Computed values

AuPbAs in P213 by PET-OMAD-S (machine-learned potential) -> volume 23.3 Å³/atom
barium strontium copper oxide (BaSrCu3O5) in C2/m, C2/m configuration, 80% heteroatomic pairs by SevenNet-l3i5 (machine-learned potential) -> volume 14.6 Å³/atom
hafnium tin oxide (HfSnO4) in P-4m2, under an applied pressure of 3 GPa by MS2 -> volume 11.0 Å³/atom
Pd2AlSi in P21/c by DFT-PBEsol -> volume 14.8 Å³/atom
NiAuIn in Imma, +0.8% uniaxial strain along [010] by WC -> volume 18.2 Å³/atom
cesium scandium sulfide (CsScS2) in P6_3/mmc by MACE-MPA-0 (machine-learned potential) -> volume 26.2 Å³/atom
Cs3PO2S2 in Imm2 by PET-MAD-S 1.6 (machine-learned potential) -> volume 30.3 Å³/atom
zinc niobium vanadium oxide (ZnNbVO6) in Cm, [100] axis strained uniaxially by +2% by DFT-PBEsol -> volume 11.6 Å³/atom
CH4N2O in P21212, at 1 GPa by r²SCAN+D3(BJ) -> volume 7.6 Å³/atom
C34H54S2 in P-1 by HSE06+D3 -> volume 8.2 Å³/atom; vs lab value: volume = 8.61 Å³/atom (200 K, diffraction)
Ag2InSeS2 in Cc by MACE-MPA-0 (machine-learned potential) -> volume 25.8 Å³/atom
lead tin selenide (Pb3Sn2Se5) in I4/mmm by DFT-r2SCAN -> volume 28.6 Å³/atom
vanadium hafnium tantalum sulfide (VHfTaS6) in R-3, R-3 configuration, 100% heteroatomic pairs by r²SCAN+D3(BJ) -> volume 20.1 Å³/atom
ZrPd3Ge2Si2 in Pm by SG4 -> volume 15.7 Å³/atom
intermetallic Hf2ZnAl in Pmmm by DFT (LDA) -> volume 17.3 Å³/atom
silver nickel lead oxide (Ag2NiPbO4) in P2/m by HISS (remark: not the ground state) -> volume 13.9 Å³/atom
lead silicide (PbSi3) in P-4m2 by DFT-PBEsol -> volume 24.1 Å³/atom
intermetallic RuPd5 in C2/m, [100] axis strained uniaxially by -0.8% by SOGGA -> volume 14.1 Å³/atom
intermetallic Zr3Ga3Al2 in Pmmm, (100) biaxial strain, ε = +0.75% by DFT-r2SCAN -> volume 18.3 Å³/atom
neptunium telluride (Np2Te5) in P4_2/nmc, [110] axis strained uniaxially by +0.5% by DFT-PBEsol -> volume 27.6 Å³/atom
vanadium germanide (V8Ge) in I4/mmm by DFT-r2SCAN -> volume 13.4 Å³/atom
tantalum germanide (Ta3Ge) in I-4, (001) biaxial strain, ε = -1.5% by DFT-r2SCAN -> volume 17.0 Å³/atom
CsCl-type SrO, under an applied pressure of 20 GPa by DFT-PBEsol -> volume 12.7 Å³/atom; vs lab value: SrO (Fm-3m) at ambient pressure: volume = 17.18 Å³/atom (diffraction)
NaCu2InTiSe4 in P-42m by DFT-PBEsol -> volume 25.8 Å³/atom